DFT results

crystal; symmetry; method; incompressibility [GPa]; lab value
CdHgI4; P-4m2; PBE+D3; 14; -
Ir2Pd3; No. 71; PET-OMat-S (machine-learned potential); 220; -
Li2Zn3Te4; No. 215; PBEsol; 37; -
Al3InAs2Sb2; No. 42; PET-OMAD-S+D3(BJ) (machine-learned potential); 59; -
Fe3Co; Immm; PET-OMat-S (machine-learned potential); 163; -
Sc3AlIn2N6; No. 8; PET-MAD-S 1.6+D3(BJ) (machine-learned potential); 208; -
In4As3P; P-43m; GFN1-xTB (tight binding); 56; -
In4AlP3Sb2; No. 160; PET-MAD-S 1.6+D3(BJ) (machine-learned potential); 58; -
Ag4AuBi; No. 5; PET-OMat-S (machine-learned potential); 76; -
SrSi2-type BaSi2; -; PBE; 53; BaSi2 (Pnma): bulk modulus 27.94 GPa (powder, high-pressure X-ray diffraction)
Si4Ge3C; P-43m; PET-OMat-S (machine-learned potential); 91; -
NbWCSi; No. 25; PET-OMAD-S (machine-learned potential); 227; -